First-principles data

WS$_2$ (P6$_3$/mmc, #194), +4.5% (0001) biaxial strain, out-of-plane dimension fixed by PBE+D3(BJ) => elastic strain energy 60.90 meV atom⁻¹, mean in-plane stress (negative in compression) 11.54 GPa
IrCo$_3$ (Pm-3m, #221), in the TaCo$_3$ lattice by PW91 => net magnetization 1.09 μB/atom
Sc$_2$AlN$_3$ (P-3m1, #164) by GGA-PBE (remark: doubtful: it includes the strain energy of another functional's geometry) => formation energy per atom -1.60 eV atom⁻¹
CoNiSi$_4$ (R-3m, #166), uniaxial strain ε = +1.5% along [0001] by GFN1-xTB (tight binding) => elastic strain energy 1.119 meV atom⁻¹, uniaxial tensile stress (negative in compression) 1.618 GPa
NiCu$_2$Al$_3$ (P4/mmm, #123) by EAM (force field) (remark: doubtful: it relaxed to a cell whose proportions differ from the given one's by over 8%; without LO-TO splitting) => highest phonon wavenumber at q = 0 (without LO–TO splitting) 281 1/cm
InCuO (Cmme, #67), external pressure of 5 GPa by GGA-PBEsol => a-axis lattice constant 6.013 angstrom, b-axis lattice constant 8.829 angstrom, cell length c 3.337 angstrom, theoretical density 7.287 g cm⁻³, ⟨d$_{NN}$⟩ 1.987 angstrom, shortest In–neighbor distance in the first coordination shell 2.292 angstrom
Pd$_2$Si (Fm-3m, #225), biaxially strained by +1.5% in the (001) plane by BLYP => electronic DOS in a window of about ±0.2 eV centered on the Fermi energy 0.489 states/eV per atom, Fermi velocity averaged over the Fermi surface 6.877 10⁵ m/s, elastic strain energy -2.244 meV atom⁻¹, mean in-plane stress (negative in compression) 0.226 GPa
Pb$_2$SSe (Fd-3m, #227) by GLLB-SC => computed electronic band gap 0.83 eV [measured: PbS0.5Se0.5 (alloy, Fm-3m): band gap 0.33 eV (300 K)]
Ru (Fm-3m, #225) by r²SCAN => V/N 13.6 Å³ per atom [measured: Ru (P63/mmc): volume 13.57 Å³/atom (diffraction)]
BiAsPI (P3m1, #156), external pressure of 1 GPa by CHGNet 0.3.0 (machine-learned potential) => V/N 28.9 Å³ per atom
HgZnTe$_2$ (P3m1, #156), P3m1 ordered phase, 17% dissimilar pairs by PET-MAD-S 1.6+D3(BJ) (machine-learned potential) => E − E(P3m1 order, 33% unlike pairs) 0.472 meV atom⁻¹
TaB (Fm-3m, #225), in the TaC lattice by GGA-PBE => ⟨d$_{NN}$⟩ 2.239 angstrom, average nearest-neighbor distance at the 6-coordinate B site 2.239 angstrom
TiNiSi$_4$ (P4/mmm, #123) by MACE-MPA-0 (machine-learned potential) => Voigt–Reuss–Hill shear modulus 71.28 GPa, Hill-averaged Young's modulus 181.9 GPa, single-crystal elastic constant C11 214.3 GPa, single-crystal elastic constant C12 75.09 GPa, single-crystal elastic constant C13 107.1 GPa, single-crystal elastic constant C33 212.2 GPa
CuNbP$_2$ (R-3m, #166) by PET-MAD-S 1.6 (machine-learned potential) (remark: doubtful: it relaxed to a cell whose proportions differ from the given one's by over 8%) => single-crystal elastic constant C11 165.4 GPa, single-crystal elastic constant C12 83.48 GPa, single-crystal elastic constant C13 118.6 GPa, single-crystal elastic constant C33 169.6 GPa, single-crystal elastic constant C44 -11.34 GPa
Na2ReSe4 (No. 189) by AM05 => computed electronic band gap 0.00 eV
Fe$_3$CoPt$_3$Ni$_5$ (Pmm2, #25), biaxially strained by -0.75% in the (001) plane by GGA-PBE => electronic DOS in a window of about ±0.4 eV centered on the Fermi energy 0.877 states/eV per atom, spin polarization ratio near the Fermi energy -52.80 %, largest atomic spin magnetic moment 2.993 μ_B, elastic strain energy 1.273 meV atom⁻¹, mean in-plane stress (negative in compression) -2.068 GPa